First-principles data

Al2GaPAs2 in I-4m2, +2% biaxial strain in the (001) plane / PET-OMAD-S (machine-learned potential) / volume: 22.4 Å³ per atom
Pd-Ag-Sn compound Pd3Ag3Sn2 in Pmm2 / PBE / lattice constant a: 4.736 Å / lattice constant b: 5.927 Å / lattice constant c: 5.054 Å / density: 10.30 g/cm³ / mean distance to the nearest neighbour: 2.850 Å / shortest distance from Sn to its first shell of neighbours: 2.836 Å
AlNbC2 (aluminum niobium carbide) in P63mc / r2SCAN / computed band gap: 0.65 eV
Ga4PAs2Sb in Amm2 / GFN1-xTB (tight binding) / volume: 24.8 Å³ per atom
MoW3S4Se4 in P3m1, +2.4% uniaxial strain along [1-100], other dimensions held / PBE+D3(BJ) / hole mass (harmonic mean over directions): 0.775 m_e / energy relative to the unstrained cell: 6.807 meV/atom / uniaxial stress, positive in tension: 4.916 GPa
Ga4TeSe2S in P3m1 / PBE+D3 / hole mass (harmonic mean over directions): 0.299 m_e
Heusler Co2MnSi in Fm-3m / TPSS / net magnetic moment: 1.25 μB per atom [experimental value: saturation moment per atom = 1.242 μB (L2_1 Heusler, 5 K, SQUID magnetometry)]
Co-Al compound CoAl7 in P2/m, -1.5% biaxial strain in the (001) plane / PET-OMAD-S (machine-learned potential) / volume: 14.6 Å³ per atom
Ni3Cu4 in I4/mmm, at 8 GPa / PBEsol / lattice constant a: 2.456 Å / lattice constant c: 24.31 Å / density: 9.746 g/cm³ / mean distance to the nearest neighbour: 2.435 Å / shortest distance from Cu to its first shell of neighbours: 2.447 Å / longest distance from Cu to its first shell of neighbours: 2.489 Å
ZrGeO4 in P2/c / PBEsol / formation energy: -2.52 eV per atom
CoNiSi4 (cobalt nickel silicide) in P4/mmm / PET-MAD-S 1.6 (machine-learned potential) / volume: 12.6 Å³ per atom
Tl2NiSnTe4 in I-42m / r2SCAN (remark: doubtful: it relaxed to a cell whose proportions differ from the given one's by over 8%) / volume: 32.5 Å³ per atom
TiSiO4 in F-43m / PBE / volume: 21.1 Å³ per atom
WMoS4 (tungsten molybdenum sulfide), sheet, +1% uniaxial strain in its plane, at right angles to a shortest lattice vector / r2SCAN / lattice constant a: 3.176 Å / lattice constant b: 5.571 Å / mean distance to the nearest neighbour: 2.408 Å / height between the outermost atoms: 3.105 Å / shortest distance from S to its first shell of neighbours: 2.407 Å / longest distance from S to its first shell of neighbours: 2.424 Å
Co-Pd compound CoPd in P-3m1 / PBEsol / net magnetic moment: 1.06 μB per atom [experimental value: CoPd (alloy, Fm-3m): saturation moment per atom = 1.165 μB (magnetic induction)]
Cd2SbBr in P3m1 / PBEsol / formation energy: -0.25 eV per atom
In3PAs2 in Imm2 / LDA / energy relative to the C2 order with 50% unlike pairs: 0.075 meV/atom
Bi2Te2S in R3m / PET-OMat-S (machine-learned potential) (remark: doubtful: it includes the strain energy of another functional's geometry) / formation energy: -0.21 eV per atom
Ga3AlAs4 (gallium aluminum arsenide) in P3m1, +3.6% uniaxial strain along [0001], other dimensions held / r²SCAN+D3(BJ) / computed smallest direct gap: 0.821 eV [experimental value: Ga0.75Al0.25As (alloy, F-43m): band gap = 1.81 eV (film, 300 K, direct, reflectivity)]
Ti-Nb-Co compound TiNb3Co4 in P4/mmm, +1% biaxial strain in the (001) plane / LDA / density of states within about 0.2 eV of the Fermi level: 1.655 states/eV per atom / spin polarisation near the Fermi level: -6.27 % / largest spin moment on one atom: 0.208 μB
SnSrTi2O6 (tin strontium titanium oxide) in Amm2 / revPBE (remark: doubtful) / mean electron effective mass: 1.29 electron masses
TiZrO4 (titanium zirconium oxide) in R-3m / rSCAN / computed smallest direct gap: 2.126 eV [experimental value: TiZrO4 (alloy, Pbcn): band gap = 3.65 eV (diffuse reflectance at room temperature)]
Pd3PtSiGe3 in Pm / MACE-MPA-0 (machine-learned potential) / lowest optical phonon at the zone centre (negative if imaginary): 68.04 cm⁻¹
Fe-Pt-Pd-Ni compound FePtPdNi in Pmmm / PBEsol / density of states within about 0.2 eV of the Fermi level: 0.846 states/eV per atom / mean Fermi velocity: 3.029 10⁵ m/s / spin polarisation near the Fermi level: -56.11 % / largest spin moment on one atom: 3.137 μB
InLiAsCl in R3m / PBEsol / volume: 25.9 Å³ per atom
ZrMo3S8 (zirconium molybdenum sulfide) in P-6m2 / GFN1-xTB (tight binding) (remark: doubtful: it relaxed to a cell whose proportions differ from the given one's by over 8%) / volume: 18.6 Å³ per atom
HfSnTe4 (hafnium tin telluride) in P3m1 / rev-vdW-DF2 / volume: 31.8 Å³ per atom
La-Rh compound La4Rh3 in I-43d, +0.5% biaxial strain in the (110) plane / r2SCAN / density of states within about 0.4 eV of the Fermi level: 0.550 states/eV per atom / energy relative to the unstrained cell: 0.269 meV/atom / mean in-plane stress, positive in tension: 0.379 GPa
Cd2AgSn2 in I41/amd / SevenNet-0 (machine-learned potential) / volume: 25.7 Å³ per atom
Fe2PBi in P-6m2 / PBE (remark: doubtful) / lattice constant a: 3.309 Å / shortest distance from Bi to its first shell of neighbours: 2.816 Å / longest distance from Bi to its first shell of neighbours: 2.816 Å
Fe4MnB2P in I4/mcm, -3% biaxial strain in the (100) plane / PBEsol / volume: 9.0 Å³ per atom
Ga3AlN4 (gallium aluminum nitride) in Pm / HSE06@PBE / computed band gap: 3.74 eV [experimental value: Al0.25Ga0.75N (alloy, amorphous): optical gap = 4.1 eV (film, from transmission cutoff near 300 nm, UV-visible transmission)]